When Fe4AsP (space group P4mm) is calculated with TPSS, the total magnetic moment per atom is 0.00 μB/atom.
We ran r2SCAN meta-GGA on Pb2SSe (space group C2/m) (remark: doubtful) and found that its electron band mass is 0.16 m₀.
When MnTe (space group Cmc21) (+0.75% uniaxial strain along [010]) is calculated with HSEsol (remark: doubtful: the step to a band edge, which was taken from another method's bands, may not hold here), the calculated E_gap is 2.93 eV. Measurements on unstrained MnTe (P63/mmc) find a band gap of 1.3 eV (approximate).
When orthorhombic CdZnWO4 (space group Pmc21, orthorhombic) is calculated with GGA-PBEsol, the D_calc is 8.701 g/cc, the average nearest-neighbor distance is 2.018 Å, the cell parameter a is 2.845 Å, the cell length b is 5.461 Å, the unit cell dimension c is 10.46 Å and the mean bond length between the W site and its 6 nearest neighbours is 2.025 Å.
When cubic Ta3Ge (space group Pm-3m, cubic) is calculated with r2SCAN meta-GGA, the V/N is 17.1 Å3/atom.
We ran r2SCAN meta-GGA on orthorhombic RuCo3NiSi10 (space group Imm2, orthorhombic) and found that its cell parameter a is 3.777 Å, its cell length b is 5.445 Å, its unit cell dimension c is 19.02 Å, its D_calc is 5.241 g/cc and its average nearest-neighbor distance is 2.305 Å.
We ran GGA-PBE on AgAlTe2 (space group I-42d) (+2.25% biaxial strain in the (001) plane) and found that its hole conductivity effective mass (directional harmonic mean) is 0.246 m₀, its E(ε) − E(0) is 4.302 meV/atom and its average in-plane stress (tensile positive) is 0.958 GPa.
When titanium mononitride (TiN) (ε_biax = -4.5% in the (001) plane) is calculated with PET-OMAD-S (machine-learned potential) (remark: without LO-TO splitting), the maximum zone-center phonon frequency (no LO-TO splitting) is 672 cm⁻¹.
We ran GGA-PBEsol on LiSbHf2O6 (space group I-42m) (at 8 GPa) and found that its volume strain εV is -4.376 %.
When trigonal FeCo2 (space group P-3m1, trigonal) is calculated with GGA-PBE, the DOS within ~0.2 eV of EF is 0.978 states/eV per atom, the average Fermi velocity is 3.141 10⁵ m/s, the spin polarisation of the electronic states near the Fermi level is -58.16 % and the maximum site-projected spin moment is 2.400 μ_B.
When hexagonal gallium(II) selenide (GaSe) (space group P-6m2, hexagonal) is calculated with PBE+D3(BJ) (remark: without LO-TO splitting), the maximum zone-center phonon frequency (no LO-TO splitting) is 310 cm⁻¹. Measurements on it find a highest zone-centre phonon of 308 cm⁻¹ (ε, 298 K, A1' mode, Raman).
When cubic ordered Ba0.5Ca0.5SnO3 (space group Fm-3m, cubic) is calculated with MACE-MPA-0 (machine-learned potential), the Hill-averaged shear modulus GH is 85.25 GPa, the Young's modulus (Voigt–Reuss–Hill average) is 213.3 GPa, the elastic tensor component C11 is 268.4 GPa, the elastic tensor component C12 is 80.22 GPa, the elastic tensor component C44 is 79.81 GPa and the VRH Poisson's ratio is 0.251.
When trigonal ZrSnO4 (space group P-3m1, trigonal) (ε_biax = +1.5% in the (0001) plane) is calculated with PBE+D3(BJ), the relative change in the (0001) interplanar spacing is -0.953 %.
When trigonal Ta2CN (space group P3m1, trigonal) (ε_biax = -3% in the (0001) plane) is calculated with r2SCAN+D3(BJ)-ATM, the V/N is 12.9 Å3/atom.
When trigonal ordered Cd0.75Zn0.25Se0.5Te0.5 (space group P3m1, trigonal) ([0001] axis strained uniaxially by -4.5%) is calculated with r2SCAN meta-GGA (remark: without LO-TO splitting), the maximum zone-center phonon frequency (no LO-TO splitting) is 226 cm⁻¹.
We ran rev-vdW-DF2 on rhombohedral PbSi4C3Ge2 (space group R3m, rhombohedral) (P = 8 GPa) and found that its calculated E_gap is 0.00 eV.
We ran GGA-PBEsol on orthorhombic KScHf2O6 (space group Amm2, orthorhombic) (P = 8 GPa) (remark: doubtful) and found that its electron band mass is 1.98 m₀.
When tetragonal Bi4P (space group I4/mmm, tetragonal) is calculated with GGA-PBE, the cell parameter a is 3.659 Å, the unit cell dimension c is 21.28 Å, the D_calc is 10.10 g/cc and the average nearest-neighbor distance is 3.206 Å.
We ran HSE06@PBE on tetragonal zirconium orthosilicate (ZrSiO4) (space group I41/amd, tetragonal) and found that its calculated E_gap is 6.83 eV. Experimentally, it has a band gap of 6.5 eV (body-centred tetragonal, approximate).
We ran GGA-PBEsol on a sheet of ZrSeTe (remark: doubtful) and found that its VBM depth below vacuum is 5.61 eV.
When monoclinic ordered GaTe0.375Se0.375S0.25 (space group Pm, monoclinic) is calculated with PBE+D3(BJ), the electron band mass is 0.14 m₀.
We ran MACE-MPA-0 (machine-learned potential) on orthorhombic ordered Sn0.5Si0.5WO4 (space group Imm2, orthorhombic) and found that its B0 is 204 GPa.
When Pr2Ta2O9 (space group C2/m) is calculated with GGA-PBEsol, the D_calc is 7.591 g/cc, the average nearest-neighbor distance is 2.034 Å, the cell parameter a is 15.23 Å, the cell length b is 3.811 Å, the unit cell dimension c is 6.447 Å and the lattice parameter β (conventional cell) is 112.9 °.
When monoclinic ordered NbWS3.5Se0.5 (space group Pm, monoclinic) ([100] axis strained uniaxially by -3.6%) is calculated with PBE+D3(BJ), the cell parameter a is 5.423 Å, the cell length b is 3.270 Å, the unit cell dimension c is 12.09 Å, the D_calc is 6.635 g/cc, the average nearest-neighbor distance is 2.418 Å and the shortest Se nearest-neighbour distance is 2.520 Å.
We ran HSE06 hybrid DFT on wurtzite Si0.5Ge0.5 (space group P63mc, hexagonal) ([11-20] axis strained uniaxially by -1.5%) and found that its calculated E_gap is 0.87 eV. When Si0.5Ge0.5 (alloy, amorphous) is measured, the optical gap is 1.43 eV (film, hydrogenated a-Si,Ge:H, about 50 at.% Ge, magnetron sputtered, Tauc plot).
When hexagonal aluminum nitride (AlN) (space group P63/mmc, hexagonal) (starting from the NiAs-type structure) is calculated with GGA-PBEsol, the D_calc is 4.026 g/cc, the average nearest-neighbor distance is 2.038 Å, the cell parameter a is 2.836 Å, the unit cell dimension c is 4.856 Å and the minimum Al–neighbor distance d_min is 2.038 Å. Measurements on AlN (P63mc) find a density of 3.255 g/cm³ (ceramic, 98-99.8% purity).
We ran rev-vdW-DF2 on rhombohedral MnBi2P2I2 (space group R-3m, rhombohedral) (ε_biax = -1% in the (0001) plane) and found that its maximum site-projected spin moment is 4.041 μ_B, its E(ε) − E(0) is 1.573 meV/atom and its average in-plane stress (tensile positive) is -0.841 GPa.
When rhombohedral MnCo (space group R-3m, rhombohedral) ([11-20] axis strained uniaxially by -2%) is calculated with GGA-PBE (remark: doubtful), the total magnetic moment per atom is 0.29 μB/atom.
We ran r2SCAN+D3(BJ) on fluorite-type SnO2 (space group Fm-3m) and found that its calculated E_gap is 0.70 eV. In experiments on SnO2 (rutile, P42/mnm), the band gap is 3.7 eV.
When NaBe2BO3F2 (space group R32) (at 5 GPa) is calculated with r2SCAN meta-GGA, the V/N is 8.6 Å3/atom. Measurements on NaBe2BO3F2 (C2) at ambient pressure find a volume of 10.66 Å³/atom (diffraction).
We ran PBE+D3(BJ) on rock-salt SrSe (space group Fm-3m) (+1.2% uniaxial strain along [001]) and found that its hole conductivity effective mass (directional harmonic mean) is 0.422 m₀, its E(ε) − E(0) is 1.358 meV/atom and its stress along the uniaxial loading direction (positive for tension) is 1.182 GPa.
We ran r2SCAN+D3(BJ) on moschelite (mercury(I) iodide) ([100] axis strained uniaxially by -0.75%) (remark: doubtful) and found that its hole conductivity effective mass (directional harmonic mean) is 0.581 m₀.